| Compound | Space group | Case | Theory | Remark | Result | measured |
|---|---|---|---|---|---|---|
| Al3 Cu2 Ni1 | P-3m1, #164 | - | HSE06 | doubtful: it includes the strain energy of another functional's geometry | ΔE_f -0.39 eV/atom | - |
| Al2 As1 In1 P2 | Imm2, #44 | - | SCAN+rVV10 | - | CBM effective mass 0.33 m_e | - |
| In3 Na1 P2 Te2 | P-4m2, #115 | - | HSE06 | - | softest optical mode frequency at q = 0 (negative if unstable) 27.80 cm^-1 | - |
| Mg2 S3 Te1 Zn2 | Cm, #8 | - | SevenNet-0 (machine-learned potential) | - | modulus of rigidity (Hill average) 18.75 GPa; Young's modulus (Voigt–Reuss–Hill average) 50.19 GPa; isotropic Poisson ratio (VRH) 0.339; isotropic aggregate V_P 4.678 km s⁻¹; S-wave velocity of the polycrystalline material 2.311 km s⁻¹; Θ_D (elastic) 268.4 K | - |
| CaO (burnt lime) | - | under 12 GPa pressure | PBEsol | without LO-TO splitting | highest Γ-point phonon frequency 338 cm^-1 | CaO (Fm-3m) at ambient pressure: highest zone-centre phonon 295 cm⁻¹ (infrared dielectric response) |
| Cr1 F6 Y1 | Fm-3m, #225 | - | r2SCAN+rVV10 | - | largest on-site spin moment 2.541 μ_B | - |
| As5 Ga1 In4 | Imm2, #44 | - | PBEsol | without LO-TO splitting | highest Γ-point phonon frequency 242 cm^-1 | In0.8Ga0.2As (alloy, F-43m): highest zone-centre phonon 250 cm⁻¹ (far-infrared reflectivity) |
| Li2 O4 Sr1 Ti1 | I-42m, #121 | - | HSE06 | - | theoretical E_g (direct) 6.580 eV; hole effective mass (harmonic mean over directions) 2.742 m_e | - |